Calculated properties

1. Al, (0001) film, about 7 Å thick: PBEsol E_vac − EF 3.9 eV
2. europium monoxide (EuO), (110) thin film, approximately 9 Å thick, with Y on the outermost Eu sites: r2SCAN E_vac − EF 3.4 eV
3. titanium monoselenide (TiSe) in Pnma, (100) surface plane, d_slab = 9.6 Å: PBE E_vac − EF 4.6 eV
4. SnGeSb2Te5 in Cm, (010) surface, 9.2 Å film: r2SCAN+rVV10 E_vac − EF 4.7 eV
5. Hf3S5Te in Cm, sheet, 1 layer: PBE+D3(BJ) E_vac − EF 4.9 eV
6. MoSi2-type AlAu2, (001) surface plane, d_slab = 17.5 Å: PBEsol E_vac − EF 5.0 eV
7. bcc indium, (110) surface plane, d_slab = 7.9 Å: LDA E_vac − EF 4.3 eV; vs experiment: In (I4/mmm): work function = 4.09 eV (polycrystal, photoelectric effect)
8. tungsten sulfoselenide (WSeS), As at the Se position in a sheet, x_As = 25%: PBE (remark: doubtful) E_vac − EF 5.3 eV
9. MgFeF4 in Cmmm, (100) surface, 10.0 Å film: PBE E_vac − EF 5.4 eV
10. In3Sn2 in C2/m, (110) surface, 13.8 Å film: PBE E_vac − EF 3.9 eV
11. pilsenite (Bi4Te3) in R-3m, (11-20) surface, 6.7 Å film: PBE+D3 E_vac − EF 4.2 eV
12. L12 Fe3Pt in Pm-3m, (111) surface, 6.5 Å film: r2SCAN E_vac − EF 4.9 eV
13. C54 titanium digermanide in Fddd, (001) surface plane, d_slab = 10.9 Å: PBEsol E_vac − EF 4.1 eV
14. rock salt titanium carbide in Fm-3m, (001) surface plane, d_slab = 6.4 Å: WC (remark: doubtful) E_vac − EF 4.4 eV; vs experiment: work function = 3.8 eV ((001) face, experiment quoted from Oshima et al.)
15. TiSn2Se6 in R-3, sheet, 1 layer: LDA E_vac − EF 6.0 eV
16. hafnium niobium tungsten carbide (HfNbW2C3) in R3m, (11-20) surface plane, d_slab = 6.3 Å: PBE E_vac − EF 3.8 eV
17. cobalt nickel tin silicide (CoNiSnSi) in P4mm, (110) surface plane, d_slab = 6.8 Å: PBEsol E_vac − EF 4.5 eV
18. WMoVS6 in Cm, sheet, 2 layers: vdW-DF-cx E_vac − EF 5.8 eV
19. D022 Pd3Nb in I4/mmm, (100) surface plane, d_slab = 5.8 Å: PBE E_vac − EF 4.5 eV
20. tantalum lead selenide (TaPbSe2) in P-6m2, (11-20) surface plane, d_slab = 8.5 Å: LDA E_vac − EF 4.4 eV
21. hafnium niobium sulfide (HfNbS4) in P2/m, two-dimensional crystal, 3L: PBE+D3(BJ) E_vac − EF 5.4 eV
22. cuprostibite (dicopper antimonide), (100) surface plane, d_slab = 8.1 Å: PBE E_vac − EF 4.7 eV
23. indium gallium sulfide (In5GaS6), Zn at the In position (site 2 of 3) in a sheet, 1 out of 15: PBEsol (remark: doubtful) E_vac − EF 6.0 eV
24. platinum nickel silicide (PtNiSi2) in Pmc21, (010) surface plane, d_slab = 17.6 Å: PBE E_vac − EF 4.7 eV